compound, space group, system, lab value, functional, remark, result
WMo(001), No. 11, film thickness 10.4 Å, -, LDA, -, electronic density of states near the Fermi level (within about 0.2 eV) 0.755 states/eV per atom
MgAg3(100), No. 139, film thickness 4.1 Å, -, PBEsol, -, surface energy 1.11 J/m²
cubic spinel zinc aluminum sulfide, -, "neutral interstitial F, 28-atom supercell, elemental reference states", -, optB88-vdW, doubtful: it includes the strain energy of another functional's geometry, defect formation enthalpy ΔHf -0.68 eV
TiNbCN, R3m, "neutral Nb-on-Ti antisite, 28-atom cell", -, r2SCAN, -, average outward relaxation of the first-neighbor shell around the defect 0.030 Å; greatest distance moved by any host atom 0.035 Å
Li4Co3OF8, No. 8, -, -, r2SCAN, -, maximum site-projected spin moment 2.622 μB
zirconium(IV) silicate, -, "thin (001)-oriented layer, approximately 13 Å thick, with Se on the outermost O sites", -, HSE06@PBE, -, calculated energy band gap 1.37 eV
YNiAl, No. 189, -, -, r2SCAN+rVV10, -, electronic density of states near the Fermi level (within about 0.4 eV) 0.692 states/eV per atom
Cd2PI, P3m1, "(11-20) surface, 6.5 Å film", -, r2SCAN, -, mean NN distance 2.572 Å; vertical distance between the film's topmost and bottommost nuclei 4.851 Å; min. internuclear distance 2.434 Å
trilithium bismuthide, No. 194, -, Li3Bi (Fm-3m): formation enthalpy -234 kJ/mol, PBEsol, -, formation energy from the elements -0.55 eV atom⁻¹
Si2GeC, No. 115, "neutral C-on-Si antisite defect, 32-atom supercell, elemental reference states", -, LDA, -, defect formation enthalpy ΔHf 2.69 eV
WSiC2, R3m, "B substituting for C (4-fold site), 1 in 14", -, vdW-DF-cx, -, electronic density of states near the Fermi level (within about 0.4 eV) 0.390 states/eV per atom
dicobalt carbide, No. 58, -, volume 9.38 Å³/atom (diffraction), PBE, -, volume per atom 9.1 Å3/atom
gallium(III) antimonide(110), -, film thickness 10.8 Å, "electron affinity 4.06 eV (single crystal, (110) face, photoelectric threshold minus gap)", HSE06, -, electron affinity χ 3.74 eV
hexagonal cadmium(II) selenide(11-20), -, film thickness 8.6 Å, "CdSe (wurtzite, P63mc): ionisation energy 6.62 eV (photothreshold)", PBEsol, -, ionisation energy 5.84 eV
NbW2MoS8, No. 187, "Sb incorporated on the S sublattice (site 4 of 4), 12.5% Sb substitution", -, optB88-vdW, doubtful, electronic density of states near the Fermi level (within about 0.4 eV) 0.126 states/eV per atom
Ba2Bi2O2Se3, No. 12, "P incorporated on the Se sublattice (6-fold site), substituted fraction x = 1/9", -, PBEsol, doubtful, total spin moment per cell 0.355 μB; maximum site-projected spin moment 0.070 μB
BaSrH3NO6, No. 174, -, -, rSCAN, doubtful, mh* (harmonic average over directions) 3.917 m_e
NbWS4, -, sheet, -, PBEsol, -, electronic density of states near the Fermi level (within about 0.4 eV) 0.436 states/eV per atom
RbLi2H3(11-20), No. 164, film thickness 8.3 Å, -, HSE06, "doubtful: the cells may differ in a second way, such as a distortion that only some of them made, so their differences needn't come from the stated change", ionisation energy 3.99 eV
InGaN2(11-20), No. 160, film thickness 10.1 Å, -, PBE, doubtful: it includes the strain energy of another functional's geometry, surface energy 1.28 J/m²
CuInPI, No. 24, -, -, PBE, -, a-axis length 5.873 Å; b-axis lattice constant 6.116 Å; cell parameter along the c axis 12.52 Å
V2SbTeS, P21/m, "(010) surface, 9.9 Å film", -, PBEsol, -, surface energy 1.04 J/m²
Cu2InAlS4, No. 82, "Co incorporated on the Cu sublattice (site 1 of 2), substituted fraction x = 1/8", -, PBE, -, total spin moment per cell 2.074 μB; maximum site-projected spin moment 1.708 μB
TaNbC2, R-3m, -, -, PBE, -, electronic density of states near the Fermi level (within about 0.4 eV) 0.336 states/eV per atom
La5YO9, No. 156, "neutral O vacancy (site 2 of 9), 45-atom supercell, elemental reference states", -, SevenNet-l3i5 (machine-learned potential), -, defect formation enthalpy ΔHf 6.06 eV
MnFeB8(110), No. 10, film thickness 5.0 Å, -, LDA, -, work function φ 5.35 eV
monoclinic zirconium(IV) oxide(001), No. 14, film thickness 7.8 Å, "ZrO2 (monoclinic, P21/c): mean surface energy 1.9 J/m² (surface enthalpy, derived from experimental data)", r2SCAN, -, surface energy 1.49 J/m²
GeSn3, P2/m, "Ga substituting for Sn (next to 1 Ge and 3 Sn), 8.33% Ga", -, r2SCAN+SOC, -, electronic density of states near the Fermi level (within about 0.4 eV) 0.163 states/eV per atom
In3Ga2P2As3, R3m, "(11-20) surface, 4.1 Å film", -, r2SCAN, -, mean NN distance 2.438 Å; vertical distance between the film's topmost and bottommost nuclei 2.886 Å; min. internuclear distance 2.319 Å
In3GaO6, No. 146, -, -, PBE, doubtful, mh* (harmonic average over directions) 1.680 m_e
HfSnO4, No. 113, -, -, r2SCAN, -, formation energy from the elements -2.87 eV atom⁻¹
TiNbRu4Al2, No. 166, "Ge incorporated on the Al sublattice, substituted fraction x = 1/8", -, PBEsol, -, ΔE_sub 0.11 eV